Relaxed structures from a DFT study of As on O's site in PbTiO3 (P4mm)

They can include metastable forms and reference structures, such as a clean host or a free molecule. Learned potentials proposed many of the starting structures, and made any amorphous part.

A periodic cell (AsO35Pb12Ti12, charge +7), relaxed in r2SCAN with forces of up to 0.22 eV/Å left:
60
Lattice="7.6846 -3.8423 4.4826 3.8423 7.6846 -4.4826 -3.8423 7.6846 4.4826" pbc="T T T"
Pb 3.764 7.52 -4.36
O 3.828 5.761 -2.576
Ti 5.754 5.71 -2.173
Ti 1.966 5.741 -2.038
O 1.897 9.745 -0.582
O 5.8 5.745 -0.413
O 1.947 1.902 -0.254
O 1.998 5.762 -0.23
Pb 3.964 7.747 -0.06
Pb 4.058 3.761 0.134
Pb 0.158 7.852 0.062
Pb 3.149 11.545 0.131
Pb 7.778 3.721 0.167
O 7.759 5.742 1.59
O 5.968 7.819 1.604
O 3.901 1.832 1.713
O 0.008 1.921 1.687
O 0.13 5.688 1.738
O 3.963 5.852 1.69
O 3.739 9.651 1.72
O 5.789 -0.113 1.803
Ti 2.003 1.736 1.809
O 5.788 3.826 1.835
O 1.943 7.709 1.83
O 1.782 11.481 1.798
O 1.962 -0.093 1.854
O 7.741 1.851 1.888
O 9.612 3.796 1.888
Ti 2.119 5.893 1.864
O -0.051 9.518 1.875
Ti -1.622 5.725 2.03
Ti 5.915 5.821 2.011
Ti 5.526 9.579 2.05
O 2.015 3.813 2.106
Ti 9.645 5.762 2.098
Ti 5.824 1.901 2.226
Ti 1.828 9.567 2.338
Ti -1.9 9.592 2.417
O 1.976 2 3.835
O -1.88 5.575 3.84
O 5.941 5.803 3.829
O 5.826 9.702 3.786
O 5.823 -2.118 3.875
As 1.783 3.772 3.906
O 2.025 5.562 3.887
O 5.76 1.942 4.026
O 1.936 9.566 4.085
Pb 3.96 -0.139 4.365
Pb 4.507 4.068 4.394
Pb 7.626 -0.095 4.491
Pb 0.13 7.51 4.612
Pb 7.463 7.716 4.652
Pb 3.906 7.687 4.758
O 2.104 3.703 5.758
O 5.698 0.035 6.072
O 0.002 5.577 6.211
O 5.734 3.761 6.26
O 3.945 5.704 6.257
O 5.781 7.649 6.454
Ti 1.989 5.684 6.599

A periodic cell (AsO35Pb12Ti12, charge +6, atomic moments summing to 0.9 μB), relaxed in r2SCAN with forces of up to 0.34 eV/Å left:
60
Lattice="7.6846 -3.8423 4.4826 3.8423 7.6846 -4.4826 -3.8423 7.6846 4.4826" pbc="T T T"
Pb 3.767 7.514 -4.371
O 3.843 5.751 -2.609
Ti 5.758 5.703 -2.18
Ti 1.962 5.742 -2.105
O 1.904 9.711 -0.62
O 5.795 5.777 -0.417
O 1.942 1.893 -0.292
O 1.99 5.791 -0.315
Pb 0.212 7.822 0.007
Pb 3.936 7.757 -0.034
Pb 3.234 11.536 0.125
Pb 7.753 3.732 0.193
Pb 4.004 3.792 0.169
O 7.74 5.75 1.594
O 3.889 1.83 1.7
O 0.016 1.92 1.662
O 0.137 5.705 1.702
O 3.955 5.883 1.679
O 1.925 7.739 1.737
O 5.987 7.837 1.655
O 1.968 -0.119 1.764
O 5.783 -0.108 1.846
Ti 1.982 1.72 1.824
O 5.751 3.836 1.839
O 9.608 3.806 1.843
O -0.055 9.521 1.85
O 3.74 9.634 1.771
O 1.818 11.483 1.797
O 7.704 1.867 1.888
O 2.026 3.822 2.034
Ti -1.615 5.712 2.03
Ti 2.101 5.907 1.968
Ti 5.893 5.852 2.007
Ti 9.642 5.76 2.064
Ti 5.794 1.898 2.227
Ti 5.509 9.583 2.182
Ti 1.825 9.579 2.329
Ti -1.898 9.592 2.393
O 1.976 1.903 3.773
O -1.861 5.59 3.825
O 2.021 5.705 3.845
O 5.893 5.816 3.833
O 5.828 -2.101 3.915
As 1.961 3.715 3.882
O 5.775 9.619 3.935
O 5.703 1.965 4.041
O 1.917 9.553 4.081
Pb 3.94 -0.111 4.36
Pb 4.556 4.089 4.41
Pb 7.667 -0.079 4.495
Pb 0.145 7.497 4.625
Pb 7.488 7.68 4.656
Pb 3.872 7.673 4.757
O 2.15 3.642 5.988
O 5.699 0.037 6.059
O 0.021 5.571 6.228
O 3.933 5.701 6.24
O 5.704 3.753 6.266
O 5.776 7.647 6.429
Ti 1.99 5.65 6.643

A periodic cell (AsO35Pb12Ti12, charge +7), relaxed in r2SCAN with forces of up to 0.60 eV/Å left:
60
Lattice="7.6846 -3.8423 4.4826 3.8423 7.6846 -4.4826 -3.8423 7.6846 4.4826" pbc="T T T"
O 3.877 5.872 -2.91
O 5.757 5.98 -0.781
O 1.936 5.889 -0.66
As 5.933 7.755 -0.69
O 1.792 9.529 -0.646
O 2.034 1.918 -0.296
Pb 7.744 4 -0.133
Pb 3.869 4.121 -0.13
Pb 0.104 4.16 -0.079
Pb 3.934 11.401 0.043
Pb 3.294 7.785 0.083
O 5.77 7.739 1.16
O 9.58 3.878 1.507
O 7.662 5.82 1.53
O 5.642 0.077 1.619
O -0.084 1.934 1.607
O 7.786 1.943 1.579
O 5.643 3.857 1.58
O 3.813 5.896 1.601
Ti 1.652 2.045 1.668
O 2.069 3.849 1.709
O 3.798 9.59 1.738
Ti 1.961 13.334 1.692
Ti 6.036 1.971 1.843
O 0.014 5.753 1.777
O 1.829 7.716 1.767
O -0.034 9.616 1.822
O 1.886 11.519 1.822
O 2.135 0.101 1.955
Ti 9.709 1.964 2.029
Ti 5.745 5.759 1.954
Ti 5.792 9.613 2.034
Ti 9.486 5.727 2.063
Ti 1.951 5.751 2.2
Ti -1.894 5.821 2.296
Ti -1.892 9.646 2.34
Ti 1.894 9.623 2.31
O 1.945 1.851 3.696
O 5.843 1.87 3.692
O 5.802 5.908 3.712
O 5.714 -1.795 3.782
O 5.848 9.503 3.792
O 1.991 5.764 3.966
O -1.911 5.786 4.102
O 1.826 9.627 4.089
Pb 7.479 11.467 4.315
Pb 4.538 0.152 4.446
Pb 0.172 7.556 4.358
Pb 7.612 7.548 4.503
Pb 4.018 7.586 4.475
Pb 3.93 3.848 4.593
Pb 7.541 3.917 4.639
O 0.035 5.693 6.017
O 5.856 0.037 6.145
O 3.944 1.88 6.141
O 1.983 3.808 6.142
O 3.909 5.809 6.221
O 5.811 7.693 6.27
O 5.766 3.869 6.356
Ti 1.961 5.827 6.471

A periodic cell (AsO68Pb23Ti23, charge +7), relaxed in r2SCAN:
115
Lattice="-11.5269 3.8423 0 0 -11.5269 4.4826 -3.8423 7.6846 8.9651" pbc="T T T"
Pb -0.096 -0.108 0.12
O -1.905 -0.008 1.74
O -7.665 1.905 1.73
O -3.863 1.885 1.675
O -1.935 -3.866 1.789
O -3.863 -1.924 1.776
O -5.789 -0.031 1.768
O -11.514 1.898 1.758
O -9.585 3.794 1.761
O -7.715 -1.978 1.867
O -9.606 -0.074 1.877
Ti -1.938 1.921 2.028
Ti -1.941 -1.924 2.159
Ti -9.603 1.841 2.168
Ti -5.756 1.898 2.158
Ti -5.754 -1.921 2.262
Ti -9.598 -1.948 2.371
O -1.95 2.079 3.836
O -9.579 5.87 3.776
O -5.755 -5.756 3.947
O -1.875 -1.869 3.938
O -9.58 1.974 3.937
O -5.802 1.994 3.937
O -1.935 -5.758 4.003
O -5.744 -1.904 4.035
O -9.577 -5.754 4.145
O -9.593 -1.947 4.19
Pb -7.74 3.726 4.413
Pb -7.542 -7.826 4.53
Pb -3.858 -7.708 4.54
Pb -11.648 -3.832 4.52
Pb -7.505 -3.846 4.53
Pb -11.598 0.119 4.548
Pb -11.652 3.805 4.469
Pb -4.073 3.841 4.529
Pb -3.802 -3.824 4.562
Pb -3.843 0.036 4.575
Pb -7.591 0.096 4.552
O -1.934 -7.685 6.098
O -11.527 -5.765 6.111
O -7.662 -5.779 6.099
O -3.833 -5.751 6.127
O -11.53 -1.927 6.123
O -3.824 -1.887 6.146
O -7.718 1.967 6.147
O -9.492 3.999 6.13
O -5.741 -7.715 6.156
Ti -9.573 -5.931 6.219
O -5.77 -3.825 6.184
O -1.895 -3.802 6.195
O -7.679 -1.89 6.167
O -1.992 0.049 6.178
O -5.774 0.051 6.202
O -3.948 2.026 6.209
O -11.52 2.057 6.165
O -5.948 3.992 6.196
O -11.693 5.844 6.166
O -13.559 7.698 6.194
Ti -9.574 -1.746 6.296
O -9.643 0.071 6.3
Ti -5.723 -5.778 6.535
Ti -1.909 -5.746 6.493
O -9.62 -3.848 6.537
Ti -5.697 -1.862 6.535
Ti -9.923 5.774 6.517
Ti -1.915 -1.887 6.637
Ti -9.618 2.04 6.646
Ti -5.83 1.962 6.682
Ti -13.616 5.728 6.718
Ti -5.506 5.748 6.755
O -9.652 5.926 8.239
O -5.748 -5.733 8.326
As -9.763 -3.898 8.332
O -9.586 -2.122 8.325
O -13.445 -2.032 8.311
O -5.659 -1.973 8.348
O -13.474 1.898 8.406
O -5.814 1.935 8.437
O -9.636 2.017 8.398
O -13.554 5.711 8.463
O -5.726 5.749 8.509
O -13.356 9.554 8.526
Pb -7.027 -3.737 8.773
Pb -12.246 -3.797 9.002
Pb -3.584 -3.786 9.097
Pb -11.494 0.047 9.1
Pb -7.618 0.042 9.102
Pb -7.694 3.84 9.13
Pb -11.537 7.601 9.149
Pb -7.753 7.649 9.075
Pb -3.814 -0.014 9.204
Pb -11.564 3.828 9.198
Pb -3.837 3.755 9.199
O -9.467 -3.972 10.181
O -11.517 -2.077 10.608
O -7.64 -1.962 10.604
O -5.901 -3.98 10.697
O -9.635 -0.048 10.663
O -11.547 1.923 10.742
O -7.689 1.88 10.698
O -9.609 3.844 10.741
O -3.744 -5.732 10.824
O -3.824 -2.05 10.795
O -13.347 -0.017 10.775
O -5.748 -0.042 10.767
O -3.83 1.892 10.829
O -13.488 3.798 10.867
Ti -9.557 -1.939 10.981
Ti -9.594 1.929 11.149
Ti -5.774 -1.934 11.188
Ti -5.766 1.926 11.2
Ti -13.352 -1.903 11.263
Ti -13.433 1.915 11.304
O -9.604 -2.079 12.73
O -5.805 -1.966 12.946

A periodic cell (AsO68Pb23Ti23, charge +6, atomic moments summing to 0.9 μB), relaxed in r2SCAN with forces of up to 0.13 eV/Å left:
115
Lattice="-11.5269 3.8423 0 0 -11.5269 4.4826 -3.8423 7.6846 8.9651" pbc="T T T"
Pb -0.13 -0.111 0.088
O -9.618 3.765 1.648
O -1.94 -0.015 1.707
O -11.548 1.897 1.742
O -7.692 1.91 1.724
O -3.885 1.885 1.669
O -1.963 -3.87 1.792
O -7.753 -1.985 1.838
O -3.889 -1.934 1.77
O -5.815 -0.027 1.767
O -9.635 -0.064 1.85
Ti -1.969 1.913 2.032
Ti -9.64 1.85 2.149
Ti -5.792 -1.934 2.219
Ti -1.969 -1.924 2.156
Ti -5.787 1.903 2.151
Ti -9.642 -1.958 2.323
O -9.614 5.76 3.674
O -1.979 2.018 3.832
O -5.763 -5.78 3.947
O -1.917 -1.853 3.931
O -9.621 2.024 3.913
O -5.806 2.003 3.926
O -1.968 -5.768 3.992
O -5.785 -1.92 3.995
O -9.613 -5.772 4.098
O -9.636 -1.944 4.113
Pb -7.786 3.753 4.402
Pb -7.57 -7.814 4.512
Pb -11.664 -3.804 4.521
Pb -7.581 -3.817 4.513
Pb -3.845 -3.819 4.549
Pb -11.622 0.117 4.537
Pb -7.65 0.083 4.537
Pb -11.662 3.842 4.488
Pb -4.066 3.821 4.524
Pb -3.886 -7.704 4.552
Pb -3.878 0.024 4.554
O -1.947 -7.679 6.128
O -11.559 -5.783 6.082
O -7.693 -5.8 6.061
O -3.862 -5.736 6.148
O -11.554 -1.908 6.086
O -7.712 -1.874 6.117
O -3.871 -1.907 6.13
O -7.743 1.968 6.129
O -5.76 -7.707 6.155
Ti -9.625 -5.956 6.193
O -5.823 -3.828 6.153
O -1.917 -3.796 6.172
O -5.799 0.043 6.186
O -2.053 0.045 6.181
O -9.675 0.112 6.196
O -3.976 2.037 6.18
O -11.553 2.088 6.169
O -9.486 4.032 6.158
O -5.971 3.989 6.176
O -11.721 5.806 6.21
O -13.565 7.689 6.192
O -3.77 5.772 6.337
O -9.627 -3.845 6.434
Ti -9.63 -1.72 6.357
Ti -5.783 -5.766 6.524
Ti -1.951 -5.738 6.512
Ti -5.753 -1.874 6.511
Ti -1.955 -1.886 6.622
Ti -9.643 2.056 6.622
Ti -5.862 1.952 6.655
Ti -13.643 5.731 6.715
Ti -9.962 5.782 6.677
Ti -5.525 5.721 6.752
As -9.627 -3.948 8.236
O -9.641 -1.978 8.24
O -5.834 -5.708 8.321
O -13.442 -1.975 8.319
O -5.722 -1.995 8.331
O -13.529 1.884 8.39
O -5.838 1.94 8.409
O -9.646 1.995 8.375
O -9.74 5.802 8.43
O -13.6 5.707 8.464
O -5.756 5.714 8.503
O -13.388 9.536 8.504
Pb -7.05 -3.723 8.857
Pb -12.186 -3.809 9.003
Pb -3.59 -3.805 9.063
Pb -11.484 0.006 9.097
Pb -7.679 0.022 9.092
Pb -7.732 3.823 9.13
Pb -7.776 7.644 9.084
Pb -3.85 -0.018 9.173
Pb -11.582 3.814 9.19
Pb -3.883 3.752 9.179
Pb -11.577 7.605 9.167
O -9.438 -4.039 10.483
O -11.511 -2.08 10.622
O -7.654 -1.98 10.558
O -5.936 -4.001 10.728
O -9.637 -0.07 10.665
O -13.376 -0.036 10.746
O -11.567 1.9 10.747
O -7.714 1.873 10.688
O -9.642 3.818 10.74
O -3.863 -2.069 10.77
O -5.775 -0.046 10.765
O -3.875 1.886 10.789
O -13.53 3.781 10.826
Ti -9.569 -2.008 11.024
Ti -13.371 -1.926 11.244
Ti -5.782 -1.921 11.186
Ti -9.62 1.901 11.152
Ti -5.802 1.921 11.189
Ti -13.457 1.901 11.27
O -9.597 -2.054 12.774
O -5.84 -1.958 12.937

A periodic cell (AsO35Pb12Ti12, charge +7), relaxed in r2SCAN with forces of up to 0.34 eV/Å left:
60
Lattice="7.6846 -3.8423 4.4826 3.8423 7.6846 -4.4826 -3.8423 7.6846 4.4826" pbc="T T T"
O 3.836 5.705 -2.558
Ti 1.972 5.773 -2.153
Ti 5.754 5.758 -2.225
O 5.801 5.827 -0.464
O 1.851 9.741 -0.479
O 1.839 1.723 -0.332
O 1.908 5.892 -0.336
Pb 4.127 7.878 -0.152
Pb 4.149 3.834 -0.067
Pb 7.789 3.825 0.201
Pb -0.093 11.47 0.212
Pb 3.448 11.458 0.549
O 2.067 3.802 1.357
Ti 2.211 1.712 1.607
O 3.983 1.733 1.583
Ti 2.209 5.906 1.646
O 3.994 6.002 1.576
O 6.016 7.917 1.617
O 5.749 3.858 1.73
O 7.73 5.743 1.657
O 5.894 -0.169 1.779
O 1.857 -0.061 1.837
O 7.775 1.96 1.806
O 3.725 9.525 1.84
O 9.751 3.924 1.883
O 1.724 7.624 1.875
O -0.094 9.548 1.858
O -0.033 2.503 1.958
O 0.111 5.226 2.022
O 1.836 11.452 1.97
Ti 5.883 1.904 2.114
Ti 5.879 5.801 2.071
Ti 9.58 5.856 2.234
Ti 1.793 9.475 2.335
Ti -1.671 5.671 2.395
Ti -1.931 9.468 2.356
Ti 5.518 9.558 2.355
As 1.039 3.764 2.827
O 1.961 2.347 3.483
O 2.04 5.135 3.535
O 5.848 5.777 3.848
O 5.85 1.872 3.872
O 5.925 -1.961 4.043
O 1.913 9.486 4.081
O 5.806 9.516 4.124
Pb 7.645 0.002 4.23
O -1.836 5.57 4.177
Pb 3.97 -0.066 4.451
Pb 3.935 3.833 4.501
Pb 7.56 3.978 4.487
Pb 0.346 7.383 4.547
Pb 7.571 11.312 4.593
Pb 4.005 7.61 4.756
O 3.921 5.601 6.232
O 5.361 0.194 6.31
O 2.138 3.61 6.32
O 0.084 5.594 6.323
O 5.795 3.634 6.367
O 5.691 7.628 6.525
Ti 2.037 5.614 6.764

A periodic cell (AsO68Pb23Ti23, charge +7), relaxed in r2SCAN:
115
Lattice="-11.5269 3.8423 0 0 -11.5269 4.4826 -3.8423 7.6846 8.9651" pbc="T T T"
O -11.563 1.879 1.642
O -3.855 -1.82 1.694
O -9.64 -0.015 1.725
O -5.907 0.018 1.715
O -1.79 0.105 1.709
O -3.902 1.807 1.674
O -7.724 2.015 1.652
O -9.78 3.861 1.69
Ti -5.762 -1.902 2.067
Ti -1.944 -1.859 2.066
Ti -9.646 1.929 2.07
Ti -5.781 1.958 2.073
Ti -2.035 2.008 2.112
Ti -9.654 -1.906 2.187
O -5.748 -5.767 3.816
O -5.751 -1.909 3.849
O -9.666 2.005 3.843
O -1.961 -5.797 3.85
O -1.858 -1.824 3.854
O -5.847 2.046 3.862
O -2.023 2.074 3.893
O -9.664 -5.904 3.976
O -9.72 -1.781 4.003
Pb -11.732 -3.832 4.107
Pb -7.421 -3.808 4.266
Pb -7.499 0.159 4.346
Pb -7.478 -7.834 4.359
Pb -3.863 -7.667 4.432
Pb -11.611 0.234 4.374
Pb -7.697 3.785 4.405
Pb -3.798 -3.83 4.485
Pb -3.85 -0.001 4.537
Pb -3.971 3.844 4.507
Pb -11.647 3.889 4.452
O -9.569 -3.832 5.664
Ti -9.409 -5.911 5.992
O -7.617 -5.87 5.969
O -7.652 -1.794 5.998
Ti -9.449 -1.7 6.008
O -7.751 1.94 6.027
O -5.684 -7.681 6.071
O -2.234 -7.661 6.12
O -3.851 -5.6 6.128
O -5.862 -3.814 6.061
O -3.816 -1.984 6.124
O -5.754 0.044 6.117
O -11.532 2.13 6.07
O -9.457 4.091 6.123
O -11.592 -5.22 6.242
O -1.741 -3.87 6.152
O -11.558 -2.434 6.24
O -2.05 0.032 6.184
O -9.774 0.078 6.159
O -3.981 2.053 6.21
O -6.035 3.997 6.171
O -9.45 7.5 6.152
O -11.716 5.826 6.269
O -13.576 7.696 6.274
Ti -5.711 -5.744 6.53
Ti -5.712 -1.912 6.529
Ti -9.637 2.052 6.538
Ti -1.982 -5.801 6.578
Ti -1.911 -1.944 6.599
Ti -5.862 1.941 6.617
Ti -13.671 5.696 6.741
Ti -5.588 5.774 6.687
Ti -9.932 5.799 6.76
As -10.641 -3.838 7.09
O -9.673 -5.204 7.806
O -9.673 -2.473 7.84
O -5.782 -5.775 8.285
O -5.776 -1.982 8.293
O -9.651 2.007 8.288
O -1.953 -5.877 8.352
O -13.458 1.839 8.357
O -5.887 1.906 8.374
O -13.601 5.689 8.492
O -9.723 5.778 8.522
O -5.749 5.804 8.46
O -13.471 9.672 8.469
Pb -7.68 -3.785 8.788
Pb -3.825 -3.831 8.979
Pb -11.557 0.001 9
Pb -7.678 0.022 8.996
Pb -7.734 3.849 9.038
Pb -3.973 7.578 8.955
Pb -7.734 7.711 9.02
Pb -3.887 -0.045 9.088
Pb -11.597 3.817 9.12
Pb -3.894 3.796 9.089
Pb -11.602 7.654 9.123
Pb -12 -3.855 9.323
O -7.744 -1.958 10.486
O -9.686 -0.09 10.604
O -5.799 -0.057 10.613
O -13.384 -0.042 10.635
O -11.582 1.907 10.644
O -7.732 1.86 10.557
O -5.999 -3.989 10.658
O -11.524 -2.089 10.663
O -3.891 -2.084 10.666
O -3.893 1.906 10.688
O -9.626 3.829 10.657
O -5.843 3.853 10.681
O -11.624 5.703 10.737
O -3.817 -5.722 10.754
O -13.571 3.784 10.815
Ti -5.845 -1.995 11.016
Ti -9.621 1.882 11.018
Ti -5.822 1.943 11.042
Ti -9.579 -2.012 11.058
Ti -13.481 1.875 11.14
Ti -13.449 -1.865 11.206
O -9.583 -1.976 12.82
O -5.85 -1.935 12.779

A periodic cell (AsO35Pb12Ti12, charge +5), relaxed in r2SCAN with forces of up to 0.23 eV/Å left:
60
Lattice="7.6846 -3.8423 4.4826 3.8423 7.6846 -4.4826 -3.8423 7.6846 4.4826" pbc="T T T"
Pb 3.788 7.523 -4.369
O 3.89 5.723 -2.631
Ti 1.997 5.755 -2.224
Ti 5.748 5.731 -2.14
O 2.016 9.638 -0.612
O 1.966 1.709 -0.386
O 2.081 5.93 -0.425
O 5.762 5.858 -0.391
Pb 3.927 7.891 -0.052
Pb 4.073 3.856 0.033
Pb -0.03 11.431 0.23
Pb 7.749 3.798 0.272
Pb 3.596 11.404 0.721
O 1.919 3.862 1.317
O 0.116 5.814 1.526
Ti 2.08 1.705 1.625
O 3.904 1.847 1.643
O 0.035 1.978 1.591
O 3.995 5.927 1.638
O 7.751 5.753 1.658
Ti 2.149 5.942 1.697
O 1.946 7.743 1.69
O 6.086 7.901 1.749
O 1.975 -0.108 1.784
O 9.665 3.824 1.786
O 5.792 3.861 1.759
O -0.065 9.428 1.835
O 5.817 -0.148 1.854
O 7.739 1.868 1.864
Ti 5.793 1.897 2.128
Ti 5.882 5.827 2.108
Ti 9.681 5.812 2.1
O 3.768 9.476 2.139
O 1.779 11.427 2.097
Ti -1.58 5.7 2.232
Ti -1.918 9.457 2.317
Ti 1.79 9.499 2.445
Ti 5.567 9.525 2.489
As 0.895 3.786 2.819
O 1.877 2.395 3.459
O 1.9 5.274 3.486
O 5.707 1.915 3.89
O 5.827 5.799 3.886
O -1.65 5.591 4.013
O 5.85 -1.965 4.079
Pb 7.601 0.056 4.249
O 1.852 9.445 4.19
O 5.86 9.448 4.255
Pb 3.927 -0.076 4.467
Pb 3.92 3.875 4.487
Pb 7.651 3.921 4.452
Pb 0.205 7.364 4.629
Pb 3.948 7.62 4.782
O 5.624 0.117 6.129
O 5.603 3.654 6.309
O 3.878 5.667 6.258
O 2.151 3.594 6.424
O 0.056 5.644 6.464
O 5.776 7.589 6.455
Ti 2.009 5.637 6.812

A periodic cell (AsO35Pb12Ti12, charge +7), relaxed in HSE06 with forces of up to 0.23 eV/Å left:
60
Lattice="7.6846 -3.8423 4.4826 3.8423 7.6846 -4.4826 -3.8423 7.6846 4.4826" pbc="T T T"
O 3.827 5.72 -2.561
Ti 5.752 5.77 -2.237
Ti 1.975 5.78 -2.117
O 5.798 5.832 -0.512
O 1.822 9.729 -0.499
O 1.858 1.716 -0.33
O 1.921 5.893 -0.333
Pb 4.163 3.835 -0.069
Pb 4.135 7.88 -0.132
Pb 11.397 3.626 0.138
Pb 7.797 3.827 0.235
Pb -0.094 11.481 0.243
Pb 3.497 11.477 0.563
O 2.033 3.792 1.334
Ti 2.239 1.707 1.611
O 3.987 1.729 1.568
O 7.716 5.763 1.646
O 3.99 5.978 1.566
O 5.982 7.927 1.613
O 5.763 3.854 1.708
Ti 2.222 5.904 1.662
O 5.903 -0.176 1.765
O 1.875 -0.048 1.822
O 7.784 1.947 1.811
O 3.726 9.549 1.831
O 9.733 3.932 1.881
O 1.76 7.613 1.864
O -0.093 9.533 1.863
O 1.859 11.458 1.933
O -0.071 2.528 1.972
O 0.104 5.214 2.035
Ti 5.891 1.908 2.121
Ti 5.876 5.788 2.089
Ti 9.555 5.863 2.258
Ti 1.804 9.474 2.321
Ti -1.669 5.665 2.426
Ti -1.921 9.459 2.386
Ti 5.508 9.564 2.354
As 1.02 3.76 2.793
O 1.939 2.36 3.441
O 2.039 5.099 3.499
O 5.849 1.873 3.831
O 5.849 5.75 3.821
O 5.916 -1.951 4.011
O 1.91 9.486 4.033
O 5.806 9.529 4.09
Pb 7.638 -0.003 4.241
O -1.832 5.568 4.179
Pb 3.955 -0.048 4.499
Pb 3.909 3.823 4.535
Pb 7.555 3.977 4.526
Pb 0.37 7.378 4.558
Pb 4.028 7.605 4.789
O 5.343 0.221 6.327
O 2.115 3.609 6.308
O 0.09 5.589 6.314
O 3.935 5.589 6.25
O 5.803 3.617 6.391
O 5.694 7.628 6.539
Ti 2.045 5.621 6.769

A periodic cell (AsO35Pb12Ti12, charge +6, net moment 1 μB), relaxed in HSE06 with forces of up to 0.10 eV/Å left:
60
Lattice="7.6846 -3.8423 4.4826 3.8423 7.6846 -4.4826 -3.8423 7.6846 4.4826" pbc="T T T"
O 3.833 5.75 -2.624
Ti 5.746 5.712 -2.205
Ti 1.955 5.757 -2.102
O 1.929 9.723 -0.631
O 5.798 5.779 -0.48
O 1.984 5.82 -0.356
O 1.939 1.902 -0.309
Pb 3.949 7.745 -0.002
Pb 0.202 7.798 0.043
Pb 11.41 3.682 0.119
Pb 7.74 3.744 0.223
Pb 4.017 3.794 0.172
Pb 3.283 11.533 0.179
O 0.008 1.922 1.637
O 7.733 5.764 1.62
O 1.958 -0.11 1.746
O 3.881 1.828 1.673
O 0.149 5.708 1.696
O 3.953 5.882 1.658
O 1.928 7.735 1.731
O 5.96 7.837 1.656
O 5.794 -0.117 1.822
Ti 1.981 1.696 1.796
O 5.754 3.839 1.804
O 9.607 3.821 1.839
O 3.737 9.632 1.785
O 1.818 11.483 1.786
O 7.698 1.879 1.887
O -0.06 9.527 1.852
O 2.027 3.825 2.025
Ti 5.884 5.833 2.048
Ti 2.113 5.922 1.984
Ti -1.576 5.701 2.089
Ti 9.648 5.768 2.097
Ti 5.788 1.906 2.227
Ti 5.499 9.586 2.198
Ti 1.824 9.572 2.322
Ti -1.888 9.613 2.409
O 1.967 1.897 3.72
As 1.957 3.694 3.829
O -1.803 5.556 3.848
O 2.04 5.703 3.81
O 5.87 5.779 3.827
O 5.818 -2.086 3.872
O 5.773 9.621 3.924
O 5.707 1.973 3.985
O 1.907 9.563 4.037
Pb 3.921 -0.128 4.411
Pb 7.64 -0.082 4.509
Pb 4.517 4.072 4.495
Pb 0.174 7.509 4.641
Pb 7.49 7.691 4.691
Pb 3.876 7.687 4.796
O 2.138 3.628 6.019
O 5.71 0.058 6.062
O 0.021 5.576 6.215
O 3.953 5.688 6.238
O 5.723 3.725 6.285
O 5.772 7.649 6.442
Ti 1.988 5.638 6.636

A periodic cell (AsO35Pb12Ti12, charge +7), relaxed in DD-RSH-CAM with forces of up to 0.13 eV/Å left:
60
Lattice="7.6846 -3.8423 4.4826 3.8423 7.6846 -4.4826 -3.8423 7.6846 4.4826" pbc="T T T"
O 3.822 5.738 -2.566
Ti 5.758 5.778 -2.259
Ti 1.971 5.78 -2.102
O 5.789 5.843 -0.541
O 1.798 9.742 -0.503
O 1.88 1.713 -0.327
O 1.93 5.883 -0.328
Pb 4.183 3.835 -0.071
Pb 4.143 7.857 -0.109
Pb 11.381 3.634 0.166
Pb 7.808 3.837 0.251
Pb -0.086 11.481 0.265
Pb 3.503 11.49 0.56
O 2.007 3.775 1.321
Ti 2.263 1.706 1.594
O 4.006 1.736 1.558
Ti 2.226 5.892 1.648
O 3.995 5.947 1.554
O 5.947 7.932 1.631
O 5.787 3.85 1.696
O 7.709 5.782 1.653
O 5.909 -0.183 1.761
O 1.897 -0.048 1.806
O 7.794 1.937 1.817
O 3.717 9.574 1.835
O 9.711 3.935 1.89
O 1.793 7.607 1.855
O -0.092 9.523 1.861
O 1.859 11.464 1.915
O -0.099 2.545 1.975
O 0.11 5.208 2.036
Ti 5.898 1.906 2.112
Ti 5.866 5.776 2.087
Ti 9.545 5.879 2.268
Ti 1.808 9.468 2.304
Ti -1.648 5.666 2.445
Ti -1.916 9.448 2.399
Ti 5.482 9.575 2.364
As 1.008 3.748 2.771
O 1.933 2.364 3.388
O 2.046 5.064 3.452
O 5.851 1.874 3.809
O 5.845 5.722 3.807
O 5.901 -1.94 4.004
O 1.898 9.481 4.008
O 5.801 9.543 4.084
Pb 7.621 -0.008 4.247
O -1.82 5.564 4.186
Pb 3.95 -0.053 4.533
Pb 7.551 3.982 4.544
Pb 3.889 3.829 4.559
Pb 0.389 7.394 4.577
Pb 4.043 7.61 4.827
O 5.345 0.24 6.334
O 2.093 3.614 6.312
O 0.092 5.586 6.306
O 3.936 5.587 6.277
O 5.813 3.613 6.412
O 5.709 7.624 6.543
Ti 2.034 5.619 6.774
